Calculations on NbAlPbLaO$_6$ in F$\bar{4}$3m (under biaxial strain of -4.5% in the (001) plane) with PET-MAD-S 1.6 (machine-learned potential) yield a V/N of 11.5 Å³/atom.
Experiment gives Zr3GeO8 (I-42m) a volume of 10.91 Å³/atom (diffraction). Calculations on Zr3GeO8 in Pmmm with DFT-PBEsol yield a V/N of 12.0 Å³/atom.
In the lab, PbS (Fm-3m) shows a formation enthalpy of -100.4 kJ/mol, or -0.5203 eV/atom (298 K). With r²SCAN+rVV10, we obtain for galena (PbS) in Fm$\bar{3}$m (R3m starting geometry) a formation energy of -0.74 eV per atom.
With DFT (LDA), we obtain for a two-dimensional (2D) nanosheet of MoSSe (in-plane uniaxial ε = -0.8%, ⊥ shortest lattice translation) a hole effective mass (harmonic mean over directions) of 0.675 m_0, a total energy per atom referenced to zero strain of 0.839 meV atom⁻¹ and a 2D uniaxial stress σ (positive in tension) of -1.048 N/m.
Calculations on Al$_4$PAs$_3$ in Amm2 (under biaxial strain of -1.6% in the (001) plane) with DFT-PBE yield a total energy per atom referenced to zero strain of 4.324 meV atom⁻¹ and an average of the two in-plane principal stresses (tension taken as positive) of -1.891 GPa.
With PW91, we obtain for HfSi$_3$CGe$_3$ in Pmm2 a calculated E$_g$ of 0.00 eV.
With DFT (LDA), we obtain for Cu2ZnSnO4 in P-3m1 a calculated E$_g$ of 0.00 eV.
Calculations on ScMgS$_2$I in I$\bar{4}$m2 (under biaxial strain of +0.75% in the (001) plane) with BLYP yield a V/N of 28.6 Å³/atom.
Calculations on NiInBr$_3$ in Pnma with DFT (LDA) yield a V/N of 23.6 Å³/atom.
Calculations on SbGa$_4$As$_5$ in I$\bar{4}$ with PET-OMat-S+D3(BJ) (machine-learned potential) yield a formation energy of -0.08 eV per atom.
Measurements on Cr2F5 (C2/c) find an ordered moment of 3.59 μB (for Cr, the larger of two sites', assigned to Cr²⁺, at 2 K, by neutron diffraction, on a powder). With rSCAN, we obtain for Cr2F5 in C2/c a maximum atom-resolved spin moment of 2.919 Bohr magnetons.
Calculations on Zr$_2$Hf$_2$C$_3$N in R$\bar{3}$m (under biaxial strain of +0.8% in the (10$\bar{1}$0) plane) with DFT-PBE yield a lattice constant a of 3.290 Å, a c-axis length of 32.44 Å, a ρ of 9.598 g/cm^3, an avg. NN distance r$_{NN}$ of 2.310 Å, a shortest Hf–X distance (X in the first shell) of 2.314 Å and a longest Hf–X distance (X = first-shell neighbor) of 2.365 Å.
With PBE0@PBE, we obtain for SnHfS$_2$Se$_2$ in P3m1 (external pressure of 1 GPa) a calculated E$_g$ of 1.99 eV.
Measurements on unstrained MnPS3 (monoclinic layered, antiferromagnetic, C2/m) find an ordered moment of 4.43 μB (for Mn, neutron powder diffraction). Calculations on MnPS$_3$ in C2/m (under biaxial strain of +1.6% in the (001) plane) with rev-vdW-DF2 yield a maximum atom-resolved spin moment of 4.184 Bohr magnetons, a total energy per atom referenced to zero strain of 3.827 meV atom⁻¹ and an average of the two in-plane principal stresses (tension taken as positive) of 2.002 GPa.
With MACE-MPA-0 (machine-learned potential), we obtain for MnSnNSb in P3m1 a polycrystalline shear modulus in the Voigt-Reuss-Hill approximation of 8.12 GPa, a VRH Young's modulus of 23.06 GPa, an elastic constant C$_{11}$ of 65.36 GPa, an elastic constant C$_{12}$ of 41.88 GPa, an elastic constant C$_{13}$ of 37.66 GPa and an elastic constant C$_{33}$ of 62.30 GPa.
Calculations on a two-dimensional (2D) nanosheet of Ge$_2$PBr with HSE06@PBE yield a calculated E$_g$ of 1.71 eV.
With DFT-PBEsol, we obtain for InAl$_3$P$_4$ in P$\bar{4}$3m a minimum optical phonon frequency ω$_{min}$ at the Γ point (imaginary modes negative) of 91.31 cm⁻¹.
With DFT (r2SCAN), we obtain for TaBa$_2$ScO$_6$ in Amm2 a ρ of 7.012 g/cm^3, an avg. NN distance r$_{NN}$ of 2.152 Å, a lattice constant a of 8.316 Å, a unit-cell edge length b of 5.825 Å, a c-axis length of 5.833 Å and a mean distance d$_{avg}$ of the 3 nearest atoms from the Ba site of 2.802 Å.
Calculations on CrWSi$_4$ in Cmmm (under biaxial strain of -0.8% in the (001) plane) with DFT (LDA) yield a lattice constant a of 4.393 Å, a unit-cell edge length b of 7.580 Å, a c-axis length of 4.432 Å, a ρ of 7.835 g/cm^3, an avg. NN distance r$_{NN}$ of 2.503 Å and a shortest Si–X distance (X in the first shell) of 2.465 Å.
Calculations on AlGa$_2$P$_3$ in I$\bar{4}$m2 with HSE06@PBE yield a calculated E$_g$ of 2.32 eV.
When LiAl (NaTl type, Fd-3m) at ambient pressure is measured, the band gap is 0 eV (metallic, no gap). With DFT-PBE, we obtain for β-LiAl in Fd-3m (at 7.5 GPa) a calculated E$_g$ of 0.00 eV.
Calculations on CsCl-type ZnY (under biaxial strain of -1% in the (111) plane) with DFT (r2SCAN) (remark: without LO-TO splitting) yield a top zone-centre optical mode of 155 cm⁻¹.
Calculations on Hf4VN5 in R-3m with PET-OMat-S (machine-learned potential) yield an elastic constant C$_{44}$ of 171.4 GPa, a Hill-averaged Poisson ratio of 0.265, a polycrystalline longitudinal sound velocity of 5.865 km s⁻¹, a transverse sound velocity v$_t$ of the polycrystalline aggregate of 3.314 km s⁻¹ and a Debye characteristic temperature from elastic data of 491.2 K.
With HSE06@PBE, we obtain for Zn$_3$HgS$_2$Se$_2$ in Cm (ε_[100] = -0.75%, uniaxial) a calculated E$_g$^dir of 1.427 eV.